Relaxed structures from a DFT study of Pd on Pb's site in PbS (Fm-3m)

They can include metastable forms and reference structures, such as a clean host or a free molecule. Learned potentials proposed many of the starting structures, and made any amorphous part.

A periodic cell (Pb26PdS27), relaxed in r2SCAN+rVV10:
54
Lattice="8.9129 0 -8.9129 0 8.9129 -8.9129 8.9129 8.9129 0" pbc="T T T"
S 8.937 8.912 -15.39
Pb 5.978 8.913 -14.888
S 11.887 11.875 -14.857
Pb 11.886 14.846 -14.862
S 14.854 14.867 -14.879
Pb 5.963 5.94 -11.871
Pb 11.884 5.929 -11.868
S 8.897 5.953 -11.909
Pb 2.965 8.914 -11.858
S 5.938 8.911 -11.903
Pb 8.935 8.91 -11.853
Pb 5.959 11.892 -11.873
S 8.904 11.867 -11.898
Pb 11.888 11.904 -11.874
S 14.847 11.87 -11.899
S 11.867 14.868 -11.893
Pb 8.922 2.967 -11.812
S 11.811 8.913 -11.842
Pb 14.927 8.916 -11.811
Pb 8.925 14.868 -11.811
Pb 6.02 2.955 -8.913
Pb 11.825 2.957 -8.908
S 8.91 3.164 -8.919
S 5.922 5.946 -8.933
Pb 8.921 5.907 -8.911
S 11.882 5.948 -8.919
S 2.446 8.915 -8.911
Pb 5.975 8.914 -8.893
S 8.921 8.915 -8.914
Pb 11.869 8.913 -8.927
S 15.379 8.91 -8.943
S 5.932 11.873 -8.929
Pb 8.926 11.923 -8.903
S 11.89 11.873 -8.918
S 8.904 14.659 -8.924
Pb 6.021 14.876 -8.911
Pb 11.821 14.872 -8.912
Pb 2.97 2.981 -5.95
S 5.949 2.954 -5.963
Pb 8.926 2.958 -6.011
S 2.966 5.956 -5.952
Pb 2.919 8.917 -6.01
S 5.995 8.913 -6.012
Pb 8.901 8.915 -5.955
S 11.872 8.913 -5.955
Pb 8.923 14.869 -6.013
Pb 5.961 5.93 -5.947
S 8.911 5.95 -5.942
Pb 5.957 11.902 -5.947
S 8.914 11.868 -5.934
S 2.956 2.953 -2.971
S 5.928 5.948 -2.993
S 8.903 8.915 -2.463
Pd 8.912 8.913 -0.009

A periodic cell (Pb26PdS27, charge +2), relaxed in r2SCAN+rVV10 with forces of up to 0.11 eV/Å left:
54
Lattice="8.9129 0 -8.9129 0 8.9129 -8.9129 8.9129 8.9129 0" pbc="T T T"
S 8.58 8.915 -16.048
S 11.873 11.864 -14.85
Pb 11.84 14.791 -14.857
Pb 14.805 11.976 -14.816
S 14.822 14.885 -14.834
Pb 11.845 5.911 -11.854
S 8.9 5.958 -11.859
S 11.884 8.914 -11.873
Pb 11.845 11.915 -11.853
S 14.857 11.859 -11.864
Pb 14.848 14.792 -11.852
S 11.883 14.866 -11.887
Pb 8.922 2.991 -11.819
S 5.944 8.912 -11.826
Pb 8.92 8.914 -11.79
S 8.905 11.87 -11.845
Pb 8.919 14.839 -11.818
Pd 0.45 8.915 -9.355
S 2.848 8.915 -8.961
S 8.969 8.916 -8.966
Pb 6.011 3.04 -8.897
Pb 11.812 2.991 -8.929
S 8.879 3.171 -8.872
S 5.881 5.925 -8.888
Pb 8.911 5.902 -8.928
S 11.845 5.959 -8.904
Pb 5.889 8.914 -8.929
Pb 11.787 8.909 -8.924
S 5.889 11.906 -8.88
Pb 8.916 11.927 -8.922
S 11.856 11.871 -8.899
S 8.869 14.654 -8.88
Pb 6.013 14.785 -8.896
Pb 11.805 14.83 -8.93
S 16.054 8.908 -8.584
Pb 8.883 3.043 -6.021
Pb 8.885 14.78 -6.023
S 5.918 2.943 -5.912
Pb 2.929 3.036 -5.942
Pb 5.891 5.85 -5.902
S 8.877 5.925 -5.889
S 2.949 5.969 -5.943
Pb 2.993 8.912 -5.925
Pb 8.915 8.911 -5.906
S 11.818 8.917 -5.939
S 8.887 11.896 -5.883
S 5.798 8.914 -5.81
Pb 14.585 8.912 -5.678
S 2.976 2.962 -2.969
S 5.938 5.963 -2.961
Pb 5.915 8.912 -3.008
Pb 5.936 3.034 -2.937
Pb 11.835 8.913 -2.933
S 8.967 8.915 -2.836

A periodic cell (Pb26PdS27, charge -2), relaxed in r2SCAN+rVV10:
54
Lattice="8.9129 0 -8.9129 0 8.9129 -8.9129 8.9129 8.9129 0" pbc="T T T"
S 11.872 11.89 -14.896
S 14.849 14.851 -14.867
S 8.985 8.894 -14.847
Pb 5.988 5.946 -11.87
S 8.93 5.907 -11.937
Pb 2.968 8.898 -11.865
S 5.96 8.909 -11.851
Pb 8.918 8.894 -11.894
S 11.923 8.9 -11.94
Pb 5.981 11.873 -11.861
S 8.931 11.887 -11.895
Pb 11.902 11.857 -11.874
S 14.87 11.9 -11.902
S 11.903 14.832 -11.924
Pb 8.954 14.874 -11.852
S 8.948 2.9 -8.96
S 11.909 5.904 -8.954
S 9.021 8.802 -9.035
S 3.092 8.888 -8.953
S 14.83 8.883 -8.995
S 11.863 11.883 -8.957
S 8.937 14.715 -8.958
Pb 6.033 2.9 -8.876
S 5.952 5.943 -8.928
Pb 8.946 5.892 -8.932
Pb 2.969 5.965 -8.927
Pb 5.948 8.896 -8.932
Pb 11.89 8.899 -8.916
Pb 2.962 11.819 -8.922
S 5.922 11.92 -8.924
Pb 8.947 11.881 -8.927
Pb 6.044 14.882 -8.906
Pd 8.015 0.697 -8.041
Pb 6.034 0.023 -6.022
Pb 8.903 2.901 -6.004
S 2.957 5.925 -5.979
S 8.904 5.935 -5.979
Pb 11.895 5.949 -5.968
Pb 5.972 5.96 -5.956
Pb 2.961 8.912 -6.01
S 11.846 8.909 -5.97
S 8.898 11.922 -5.951
Pb 11.88 11.878 -5.954
Pb 8.933 14.888 -6.015
S 5.879 3.028 -5.908
S 5.897 8.929 -5.914
Pb 8.934 8.899 -5.947
Pb 5.969 11.872 -5.947
S 8.949 8.89 -3.094
S 2.989 2.974 -3.021
S 5.957 5.931 -2.981
Pb 2.996 5.952 -2.971
Pb 6.015 8.92 -2.962
Pb 8.937 11.82 -2.941

A periodic cell (Pb26PdS27, charge -1, atomic moments summing to 0.8 μB), relaxed in r2SCAN+rVV10:
54
Lattice="8.9129 0 -8.9129 0 8.9129 -8.9129 8.9129 8.9129 0" pbc="T T T"
S 8.897 8.722 -14.851
S 11.805 11.86 -14.929
S 14.801 14.846 -14.902
Pb 11.937 14.862 -14.85
Pb 8.939 11.901 -14.818
S 8.888 5.882 -11.972
S 11.861 14.821 -11.953
Pb 6.003 5.952 -11.858
S 5.924 8.903 -11.873
Pb 8.939 8.872 -11.879
S 11.891 8.884 -11.947
S 8.867 11.853 -11.949
Pb 11.926 11.864 -11.854
S 14.804 11.878 -11.931
Pb 2.948 8.897 -11.84
Pb 5.986 11.886 -11.831
Pb 8.968 14.88 -11.811
S 8.848 2.937 -9.088
S 11.887 5.91 -8.976
S 5.921 5.984 -8.959
S 9.104 8.788 -9.026
S 3.111 8.902 -8.954
S 11.846 11.868 -8.99
S 5.88 11.951 -8.953
S 8.912 14.701 -8.987
Pb 5.978 2.994 -8.865
Pb 8.98 5.929 -8.918
Pb 2.983 5.987 -8.898
Pb 5.944 8.925 -8.92
Pb 11.932 8.898 -8.922
S 15.125 8.99 -8.904
Pb 2.984 11.839 -8.905
Pb 8.959 11.887 -8.909
Pb 6.094 14.907 -8.88
Pd 8.369 0.872 -7.987
Pb 5.974 0.03 -5.955
S 2.93 5.909 -6.013
S 8.862 5.885 -6.025
Pb 2.968 8.905 -5.994
S 11.849 8.887 -5.987
S 8.836 11.818 -6.021
Pb 8.95 14.804 -5.976
Pb 2.991 2.967 -5.917
S 5.842 3.007 -5.944
Pb 5.974 5.972 -5.909
S 5.877 8.914 -5.913
Pb 8.93 8.889 -5.94
Pb 5.971 11.881 -5.926
S 8.908 8.864 -3.106
S 2.937 2.939 -3.047
S 5.918 5.929 -3.013
Pb 8.942 11.804 -2.979
Pb 3.02 5.95 -2.943
Pb 6.03 8.926 -2.942

A periodic cell (Pb26PdS27, charge -1, atomic moments summing to 0.8 μB), relaxed in r2SCAN+rVV10 with forces of up to 0.11 eV/Å left:
54
Lattice="8.9129 0 -8.9129 0 8.9129 -8.9129 8.9129 8.9129 0" pbc="T T T"
Pb 6.041 8.89 -14.921
Pb 8.884 5.999 -14.803
S 11.957 11.898 -14.783
S 14.901 14.855 -14.781
S 8.959 8.947 -14.698
Pb 11.842 5.95 -11.881
Pb 8.889 8.933 -11.874
Pb 11.867 11.866 -11.884
Pb 14.81 14.864 -11.883
Pb 8.874 3.021 -11.824
S 8.948 6.027 -11.763
Pb 2.931 8.911 -11.841
S 5.961 8.908 -11.845
S 11.921 8.93 -11.838
S 14.887 11.897 -11.813
S 8.96 11.958 -11.775
S 11.904 14.871 -11.816
Pb 11.819 2.931 -8.929
Pb 8.874 5.94 -8.892
S 11.941 5.954 -8.85
S 15.235 8.833 -8.908
S 3.136 8.919 -8.872
Pb 5.926 8.887 -8.926
Pb 11.924 8.919 -8.892
Pb 14.93 11.818 -8.937
Pb 8.899 11.896 -8.897
Pb 11.83 14.885 -8.926
S 8.99 3.126 -8.812
S 5.968 5.877 -8.845
S 9.145 9.031 -8.798
S 6.018 11.847 -8.844
S 11.992 11.924 -8.842
S 8.948 14.868 -8.669
Pb 8.902 2.936 -6
Pb 5.897 5.931 -5.966
Pb 11.868 5.951 -5.964
Pb 2.912 8.905 -6.012
Pb 5.929 11.853 -5.959
Pb 11.862 11.871 -5.963
S 6.017 2.979 -5.878
S 3.035 5.959 -5.875
S 8.966 5.969 -5.855
S 5.976 8.915 -5.894
Pb 8.924 8.943 -5.942
S 11.961 8.926 -5.866
S 8.982 11.928 -5.829
Pb 5.905 2.924 -2.991
S 5.95 5.891 -2.951
Pb 8.856 5.909 -3.018
Pb 5.929 8.882 -2.968
S 3.021 2.997 -2.9
S 8.943 9.126 -2.943
Pd 8.479 7.941 -0.945
Pb 5.95 5.929 -0.041

A periodic cell (Pb26PdS27, charge -1, atomic moments summing to 0.8 μB), relaxed in r2SCAN+rVV10:
54
Lattice="8.9129 0 -8.9129 0 8.9129 -8.9129 8.9129 8.9129 0" pbc="T T T"
Pb 8.848 11.771 -14.901
Pb 14.868 17.79 -14.866
S 11.896 11.833 -14.817
S 14.884 14.829 -14.797
S 8.921 8.858 -14.741
Pb 11.822 5.904 -11.889
Pb 8.875 8.864 -11.91
Pb 14.8 8.9 -11.898
Pb 11.815 11.832 -11.905
Pb 17.752 11.83 -11.882
S 14.842 11.916 -11.859
Pb 14.8 14.84 -11.907
S 8.938 5.904 -11.818
S 5.972 8.927 -11.819
S 11.918 8.892 -11.844
S 8.918 11.881 -11.849
S 11.913 14.826 -11.821
Pb 11.844 17.781 -11.85
Pd 17.044 9.498 -9.72
S 8.882 2.711 -8.866
S 5.974 5.916 -8.854
Pb 8.871 5.87 -8.921
S 11.926 5.872 -8.859
Pb 11.855 8.846 -8.871
S 3.057 8.865 -8.871
Pb 5.885 8.865 -8.919
S 11.88 11.837 -8.874
Pb 14.813 11.843 -8.943
S 5.927 11.894 -8.869
Pb 8.867 11.862 -8.924
S 8.93 14.669 -8.86
Pb 11.774 14.844 -8.929
S 8.987 8.717 -8.825
S 14.897 8.907 -8.788
Pb 5.901 5.906 -5.966
Pb 11.81 5.883 -5.981
Pb 2.864 8.858 -6.005
Pb 5.884 11.839 -5.966
Pb 11.829 11.821 -5.96
Pb 8.862 14.846 -6.012
S 5.949 2.96 -5.9
S 3 5.892 -5.881
S 8.934 5.87 -5.872
Pb 8.924 8.842 -5.945
S 5.947 8.897 -5.872
S 11.91 8.867 -5.889
S 8.917 11.839 -5.909
Pb 5.885 2.939 -2.991
S 2.976 2.955 -2.925
Pb 8.864 5.927 -2.945
S 5.969 5.958 -2.908
S 9.018 8.857 -2.94
Pb 2.873 2.864 -0.027
Pb 5.937 5.948 -0.015

A periodic cell (Pb26PdS27, charge -2), relaxed in r2SCAN+rVV10:
54
Lattice="8.9129 0 -8.9129 0 8.9129 -8.9129 8.9129 8.9129 0" pbc="T T T"
Pb 11.826 11.84 -17.807
Pb 14.908 14.935 -17.797
Pb 8.927 6.016 -14.861
Pb 11.813 8.92 -14.875
Pb 8.925 11.866 -14.861
S 11.811 11.898 -14.915
S 14.789 14.851 -14.881
S 8.848 8.931 -14.78
Pb 14.878 11.879 -14.823
S 11.888 8.908 -11.953
S 11.884 14.814 -11.98
S 8.879 5.907 -11.938
Pb 11.905 5.974 -11.858
S 5.974 8.919 -11.898
Pb 8.897 8.941 -11.902
S 8.875 11.912 -11.925
Pb 11.9 11.885 -11.853
S 14.809 11.902 -11.918
Pb 8.942 2.929 -11.77
Pb 5.99 5.968 -11.842
Pb 14.85 8.926 -11.808
Pb 5.988 11.905 -11.83
Pb 8.979 14.973 -11.785
Pd 9.832 17.415 -9.933
S 11.838 5.908 -8.977
S 11.81 11.904 -8.976
Pb 6.003 2.954 -8.87
S 8.834 3.089 -8.932
S 5.891 5.929 -8.939
Pb 8.919 5.939 -8.891
Pb 2.929 6.03 -8.91
Pb 5.948 8.937 -8.916
Pb 11.883 8.932 -8.91
S 14.718 8.928 -8.905
S 8.79 8.995 -8.853
S 5.849 11.923 -8.946
Pb 8.915 11.975 -8.875
S 8.849 14.921 -8.932
S 2.984 8.914 -8.847
Pb 5.986 0.025 -5.977
S 5.869 2.997 -5.968
S 2.905 5.925 -5.998
S 8.845 5.934 -5.994
Pb 11.893 5.961 -5.955
Pb 8.911 8.937 -5.984
S 11.826 8.914 -6.026
S 8.842 11.922 -5.968
Pb 2.974 2.982 -5.936
Pb 5.97 5.99 -5.908
S 5.859 8.922 -5.925
S 8.767 8.94 -3.075
S 2.93 2.989 -3.038
S 5.896 5.931 -2.998
Pb 2.931 0.019 -2.942

A periodic cell (Pb26PdS27, charge -2), relaxed in r2SCAN+rVV10:
54
Lattice="8.9129 0 -8.9129 0 8.9129 -8.9129 8.9129 8.9129 0" pbc="T T T"
Pb 11.836 11.803 -17.767
Pb 14.904 14.894 -17.731
S 11.811 11.892 -14.856
Pb 8.92 5.983 -14.802
Pb 6.001 8.912 -14.844
Pb 11.805 8.91 -14.818
Pb 8.92 11.842 -14.805
Pb 14.877 11.85 -14.764
Pb 11.878 14.85 -14.817
S 14.787 14.833 -14.813
S 8.843 8.906 -14.735
S 8.88 5.892 -11.869
Pb 2.998 8.915 -11.864
Pb 8.906 8.909 -11.852
S 11.883 8.9 -11.896
S 8.878 11.909 -11.872
S 11.876 14.819 -11.91
Pb 5.997 5.932 -11.779
Pb 11.893 5.944 -11.798
S 5.996 8.901 -11.819
Pb 5.993 11.891 -11.78
Pb 11.898 11.872 -11.796
S 14.817 11.89 -11.848
Pb 8.976 2.871 -11.716
Pb 14.836 8.914 -11.746
Pb 8.968 14.947 -11.723
S 8.835 3.023 -8.863
S 5.866 5.91 -8.882
S 11.823 5.9 -8.922
Pb 2.919 6.024 -8.854
Pb 5.962 8.904 -8.853
Pb 11.881 8.908 -8.858
S 5.865 11.901 -8.884
S 11.819 11.911 -8.919
S 8.835 14.784 -8.867
Pb 5.993 2.934 -8.816
Pb 8.916 5.89 -8.839
S 3.008 8.91 -8.771
S 8.799 8.904 -8.827
S 14.73 8.91 -8.837
Pb 8.921 11.926 -8.833
Pb 8.905 8.909 -5.956
S 11.815 8.909 -5.978
Pb 2.973 2.973 -5.896
S 5.872 2.979 -5.903
S 2.905 5.916 -5.94
S 8.843 5.902 -5.915
Pb 5.967 5.972 -5.858
S 5.846 8.904 -5.86
S 8.846 11.901 -5.919
S 2.961 2.99 -3.006
S 8.738 8.901 -3.046
S 5.905 5.916 -2.936
Pd 9.9 8.915 -1.031

A periodic cell (Pb26PdS27, charge -2), relaxed in r2SCAN+rVV10 with forces of up to 0.11 eV/Å left:
54
Lattice="8.9129 0 -8.9129 0 8.9129 -8.9129 8.9129 8.9129 0" pbc="T T T"
Pb 14.927 14.898 -17.769
Pb 5.999 8.92 -14.878
Pb 11.817 8.921 -14.852
S 11.817 11.9 -14.894
S 14.792 14.834 -14.864
Pb 8.932 5.981 -14.83
S 8.85 8.902 -14.764
Pb 8.927 11.84 -14.829
Pb 11.893 14.86 -14.833
S 8.889 5.909 -11.9
Pb 2.982 8.914 -11.879
S 5.996 8.912 -11.867
Pb 8.914 8.915 -11.88
S 11.9 8.915 -11.927
S 8.885 11.916 -11.912
S 14.818 11.898 -11.885
S 11.869 14.836 -11.937
Pb 6.002 5.943 -11.814
Pb 11.906 5.956 -11.838
Pb 14.845 8.923 -11.79
Pb 6.007 11.897 -11.82
Pb 11.899 11.88 -11.835
Pb 8.964 14.93 -11.75
S 11.825 5.906 -8.953
S 11.842 11.917 -8.953
Pb 6 2.927 -8.855
S 8.852 2.981 -8.896
S 5.864 5.906 -8.92
Pb 8.918 5.883 -8.866
Pb 2.925 6.023 -8.886
Pb 5.969 8.914 -8.893
Pb 11.886 8.918 -8.894
S 14.735 8.905 -8.882
Pb 2.932 11.801 -8.894
S 5.884 11.905 -8.922
Pb 8.928 11.916 -8.872
S 8.845 14.771 -8.899
S 3.009 8.913 -8.815
S 8.809 8.877 -8.846
S 5.879 2.977 -5.95
S 2.907 5.919 -5.987
Pb 8.916 8.918 -5.98
S 11.826 8.908 -6.016
S 8.856 11.9 -5.959
Pb 2.986 2.977 -5.935
S 8.852 5.908 -5.947
Pb 5.973 5.973 -5.883
S 5.866 8.905 -5.898
Pb 5.977 11.859 -5.888
S 8.75 8.898 -3.07
S 2.979 3.005 -3.046
S 5.906 5.93 -2.975
Pb 0.078 2.872 -2.835
Pd 0.968 0.185 -1.042

A periodic cell (Pb63PdS64), relaxed in r2SCAN+rVV10:
128
Lattice="-11.8838 0 11.8838 0 11.8838 11.8838 -11.8838 11.8838 0" pbc="T T T"
S -11.876 11.886 2.436
Pb -14.793 11.885 2.924
Pb -5.927 2.975 2.972
S -2.955 2.967 2.97
Pb -8.908 5.948 2.974
S -5.933 5.943 2.977
Pb -2.961 5.937 2.975
S -8.912 8.919 2.97
Pb -5.941 8.912 2.973
S -5.933 2.964 5.949
Pb -11.875 5.943 5.949
S -8.905 5.943 5.949
Pb -5.934 5.941 5.949
S -2.961 5.943 5.948
Pb -14.84 8.912 5.943
S -11.875 8.924 5.948
Pb -8.91 8.911 5.941
S -5.934 8.919 5.948
Pb -17.817 11.885 5.948
S -14.835 11.885 5.938
S -8.922 11.885 5.945
S -11.875 14.845 5.949
Pb -14.84 14.858 5.942
Pb -8.91 2.976 5.955
Pb -2.958 8.912 5.956
Pb -11.876 11.885 6.022
S -11.879 11.885 8.841
S -8.912 2.967 8.927
Pb -14.842 5.939 8.924
S -11.875 5.938 8.911
Pb -8.907 5.938 8.921
S -5.933 5.943 8.921
Pb -17.822 8.911 8.925
S -14.847 8.915 8.918
Pb -11.876 8.889 8.919
S -8.903 8.913 8.918
Pb -5.927 8.912 8.925
S -2.954 8.918 8.928
S -17.827 11.885 8.931
Pb -14.878 11.884 8.888
Pb -8.87 11.885 8.886
S -5.931 11.885 8.935
Pb -17.824 14.859 8.925
S -14.847 14.855 8.919
Pb -11.874 14.881 8.919
S -8.904 14.857 8.918
Pb -14.844 17.831 8.923
S -11.876 17.832 8.912
Pb -11.875 2.951 8.996
Pb -20.841 11.886 8.973
Pb -11.876 20.819 8.996
Pb -14.769 2.952 11.891
Pb -8.981 2.95 11.889
S -11.875 3.192 11.891
Pb -17.817 5.943 11.89
S -14.855 5.938 11.89
S -8.897 5.937 11.891
Pb -11.877 5.965 11.89
S -17.819 8.925 11.891
Pb -14.847 8.889 11.89
Pb -8.903 8.889 11.891
S -5.936 8.925 11.89
S -11.877 9.011 11.89
Pd -23.757 11.885 11.889
S -21.325 11.885 11.888
Pb -17.746 11.885 11.89
S -14.924 11.885 11.887
Pb -11.876 11.885 11.891
S -8.827 11.885 11.892
Pb -6.006 11.884 11.891
S -2.423 11.886 11.89
S -17.818 14.845 11.89
S -11.876 14.759 11.891
S -5.934 14.845 11.891
Pb -14.847 14.882 11.892
Pb -8.904 14.88 11.89
Pb -17.817 17.826 11.89
S -14.854 17.832 11.89
Pb -11.876 17.804 11.891
S -8.896 17.832 11.89
S -11.876 20.578 11.89
Pb -14.769 20.819 11.89
Pb -8.981 20.819 11.891
Pb -11.876 2.95 14.784
Pb -20.85 11.885 14.799
S -17.82 11.885 14.844
S -5.924 11.885 14.849
Pb -11.875 20.82 14.785
S -11.875 5.937 14.869
S -14.847 8.913 14.863
Pb -11.875 8.888 14.863
S -8.903 8.915 14.862
Pb -14.88 11.886 14.896
S -11.873 11.884 14.938
Pb -8.874 11.884 14.893
S -20.796 14.851 14.853
Pb -17.824 14.859 14.856
S -14.848 14.857 14.862
Pb -11.876 14.881 14.863
S -8.903 14.855 14.863
Pb -20.791 17.823 14.859
S -17.817 17.827 14.86
Pb -14.845 17.831 14.859
S -11.876 17.832 14.869
Pb -17.811 20.794 14.855
S -14.839 20.802 14.854
S -11.876 8.924 17.832
Pb -17.818 11.884 17.832
S -14.83 11.885 17.834
Pb -11.875 11.885 17.76
S -8.917 11.884 17.841
S -17.817 14.85 17.832
S -11.875 14.845 17.832
Pb -20.794 14.859 17.826
Pb -14.841 14.857 17.838
Pb -23.759 17.826 17.832
S -20.789 17.827 17.833
Pb -17.818 17.828 17.831
S -14.845 17.827 17.832
Pb -20.794 20.794 17.837
S -17.818 20.806 17.833
Pb -17.812 14.857 20.808
S -14.839 14.851 20.811
Pb -20.79 17.831 20.804
S -17.817 17.827 20.805
S -20.796 20.803 20.81
Pb -14.785 11.884 20.864
S -11.874 11.884 21.338

A periodic cell (Pb63PdS64, charge -2), relaxed in r2SCAN+rVV10:
128
Lattice="-11.8838 0 11.8838 0 11.8838 11.8838 -11.8838 11.8838 0" pbc="T T T"
Pb -2.888 2.888 0.03
Pb -5.929 5.93 0.002
Pd -0.902 0.766 0.899
Pb -2.886 0.018 2.893
Pb -0.021 2.891 2.898
S -3.01 3.007 3.016
S -5.941 5.945 2.971
S -8.897 8.895 2.964
S -11.811 11.84 2.979
S -8.899 5.931 5.936
Pb -5.929 5.934 5.94
S -2.96 5.942 5.949
Pb -14.829 8.918 5.926
S -11.871 8.89 5.929
Pb -8.914 8.918 5.932
S -5.929 8.902 5.937
Pb -17.81 11.879 5.936
Pb -11.869 11.876 5.931
S -8.885 11.872 5.929
Pb -14.846 14.846 5.949
Pb -8.915 14.828 5.924
Pb -11.877 17.814 5.939
S -5.942 2.963 5.951
S -14.837 11.883 5.968
S -11.883 14.845 5.957
S -8.897 2.959 8.905
Pb -14.828 5.916 8.926
S -11.867 5.923 8.9
Pb -8.911 5.927 8.921
S -5.927 5.929 8.909
Pb -17.814 8.911 8.918
S -14.845 8.892 8.901
Pb -11.865 8.893 8.902
S -8.892 8.892 8.901
Pb -5.923 8.915 8.922
S -2.957 8.895 8.904
S -17.809 11.87 8.898
Pb -14.844 11.874 8.911
S -11.867 11.869 8.87
Pb -8.894 11.867 8.899
S -5.921 11.87 8.892
Pb -17.815 14.833 8.921
S -14.846 14.846 8.924
Pb -11.872 14.845 8.916
S -8.893 14.846 8.902
Pb -5.914 14.829 8.927
Pb -14.829 17.819 8.922
S -11.867 17.812 8.899
Pb -8.911 17.817 8.92
S -2.977 11.835 11.816
S -11.844 2.931 11.852
S -14.839 5.947 11.889
Pb -11.873 5.897 11.882
S -8.893 5.926 11.877
S -17.816 8.889 11.876
Pb -14.84 8.904 11.883
S -11.869 8.857 11.874
Pb -8.894 8.891 11.873
S -5.925 8.891 11.879
S -20.705 11.869 11.867
Pb -17.852 11.869 11.877
S -14.805 11.874 11.881
Pb -11.883 11.876 11.889
S -8.867 11.871 11.874
Pb -5.926 11.879 11.879
Pb -20.829 14.774 11.884
S -17.815 14.847 11.884
Pb -14.831 14.831 11.887
S -11.879 14.808 11.883
Pb -8.908 14.845 11.882
S -5.953 14.846 11.891
Pb -17.815 17.818 11.886
S -14.843 17.809 11.883
S -8.89 17.817 11.877
Pb -11.867 17.858 11.875
S -11.866 20.705 11.871
Pb -14.772 20.83 11.883
S -11.88 5.947 14.848
Pb -17.815 8.918 14.838
Pb -11.876 8.906 14.848
Pb -5.919 8.918 14.838
Pb -20.815 11.88 14.785
Pb -14.83 11.877 14.837
S -11.875 11.874 14.81
S -5.963 11.883 14.846
S -20.797 14.841 14.844
Pb -17.825 14.838 14.845
Pb -11.877 14.832 14.84
Pb -20.799 17.803 14.837
Pb -14.837 17.83 14.846
Pb -8.914 17.819 14.837
S -14.836 20.798 14.842
Pb -11.876 20.832 14.781
Pb -14.846 5.938 14.853
S -14.847 8.911 14.854
S -8.894 8.894 14.852
S -17.804 11.879 14.852
Pb -8.905 11.877 14.851
S -8.917 14.848 14.854
Pb -5.941 14.848 14.854
S -14.86 14.864 14.866
S -17.819 17.822 14.854
S -11.875 17.81 14.851
Pb -14.829 8.916 17.823
S -11.868 8.889 17.819
Pb -17.814 11.88 17.82
S -14.846 11.877 17.81
S -8.889 11.871 17.818
S -17.82 14.847 17.83
Pb -14.835 14.837 17.834
S -11.876 14.848 17.822
Pb -8.913 14.833 17.823
S -20.784 17.814 17.82
Pb -17.811 17.813 17.821
S -14.844 17.821 17.828
Pb -11.878 17.817 17.822
Pb -20.793 20.794 17.823
S -17.813 20.786 17.821
Pb -11.868 11.869 17.858
S -11.859 11.866 20.711
Pb -14.776 11.879 20.822
S -14.836 14.839 20.803
Pb -11.875 14.773 20.838
S -17.811 17.814 20.794
S -20.779 20.781 20.788
Pb -20.838 23.75 20.847
Pb -23.748 20.841 20.851
Pb -20.842 20.843 23.756

A periodic cell (Pb63PdS64, charge -1, atomic moments summing to 0.8 μB), relaxed in r2SCAN+rVV10:
128
Lattice="-11.8838 0 11.8838 0 11.8838 11.8838 -11.8838 11.8838 0" pbc="T T T"
Pd -0.46 0.887 0.885
Pb -5.927 2.977 2.983
S -2.983 3.003 3.008
Pb -0.009 2.977 2.982
Pb -8.897 5.94 2.97
S -5.925 5.941 2.977
S -8.883 8.902 2.97
S -11.87 11.737 2.973
Pb -14.82 11.905 2.981
Pb -8.896 2.964 5.945
S -5.927 2.969 5.947
Pb -11.86 5.934 5.94
S -8.886 5.935 5.941
Pb -14.819 8.916 5.949
S -11.857 8.893 5.941
Pb -8.889 8.916 5.941
S -5.915 8.909 5.948
S -8.873 11.878 5.943
S -11.871 14.841 5.928
Pb -5.92 5.949 5.955
S -2.946 5.945 5.954
Pb -17.809 11.881 5.966
S -14.82 11.886 5.969
Pb -11.868 11.875 5.971
Pb -14.836 14.862 5.964
S -8.883 2.965 8.906
Pb -14.819 5.939 8.925
S -11.855 5.935 8.902
Pb -8.889 5.935 8.922
S -5.913 5.941 8.917
Pb -17.799 8.917 8.925
S -14.827 8.909 8.916
Pb -11.849 8.904 8.91
S -8.873 8.905 8.91
Pb -5.893 8.924 8.931
S -2.931 8.917 8.923
S -17.799 11.882 8.909
Pb -14.829 11.885 8.926
S -11.851 11.876 8.868
Pb -8.861 11.881 8.905
S -5.902 11.883 8.915
Pb -17.801 14.853 8.93
S -14.833 14.859 8.929
Pb -11.852 14.858 8.926
S -8.886 14.852 8.903
Pb -14.818 17.841 8.936
S -11.854 17.823 8.9
Pb -20.821 11.885 8.971
S -11.868 2.977 11.74
Pb -14.819 2.974 11.913
S -8.872 5.94 11.883
Pb -17.811 5.96 11.888
S -14.819 5.957 11.894
Pb -11.871 5.967 11.88
S -17.804 8.902 11.889
Pb -14.826 8.921 11.892
S -11.857 8.867 11.881
Pb -8.859 8.901 11.887
S -5.907 8.909 11.89
Pb -20.82 8.966 11.891
S -20.703 11.888 11.889
Pb -17.854 11.89 11.895
S -14.74 11.891 11.902
Pb -11.862 11.884 11.891
S -8.732 11.881 11.887
Pb -5.892 11.892 11.898
S -2.625 11.937 11.949
Pb -20.811 14.806 11.881
S -11.856 14.786 11.857
S -5.915 14.848 11.888
S -17.808 14.854 11.885
Pb -14.82 14.862 11.893
Pb -8.884 14.86 11.882
Pb -17.795 17.834 11.889
S -14.819 17.85 11.894
S -8.868 17.825 11.883
Pb -11.857 17.86 11.883
S -11.854 20.701 11.882
Pb -14.725 20.867 11.908
S -11.869 5.922 14.847
Pb -20.814 11.877 14.809
S -11.853 11.851 14.791
S -20.804 14.838 14.842
Pb -11.861 14.842 14.848
S -8.902 14.845 14.85
Pb -20.779 17.818 14.849
Pb -11.856 20.782 14.809
Pb -14.837 5.958 14.868
Pb -17.805 8.924 14.859
S -14.831 8.923 14.865
Pb -11.855 8.919 14.864
S -8.885 8.898 14.858
S -17.808 11.879 14.86
Pb -14.822 11.885 14.867
Pb -8.884 11.876 14.867
S -5.916 11.883 14.854
Pb -17.809 14.848 14.854
S -14.855 14.855 14.861
S -17.806 17.821 14.859
Pb -14.827 17.826 14.853
S -11.863 17.767 14.852
Pb -17.792 20.798 14.854
S -14.832 20.799 14.86
Pb -14.818 8.928 17.849
S -11.857 8.892 17.83
Pb -17.794 11.882 17.839
S -8.868 11.877 17.83
Pb -20.777 14.843 17.822
Pb -14.826 14.846 17.833
S -11.866 14.846 17.773
S -17.807 14.852 17.827
Pb -23.743 17.836 17.843
S -20.77 17.819 17.824
Pb -17.802 17.826 17.833
S -14.83 17.825 17.834
Pb -20.773 20.795 17.834
S -17.799 20.792 17.83
S -14.821 11.886 17.862
Pb -11.855 11.876 17.867
S -11.848 11.877 20.707
Pb -17.789 14.846 20.806
Pb -11.852 14.803 20.787
S -14.832 14.853 20.806
Pb -20.772 17.828 20.802
S -17.797 17.824 20.8
S -20.766 20.794 20.801
Pb -14.727 11.899 20.871
Pb -23.733 20.853 20.86
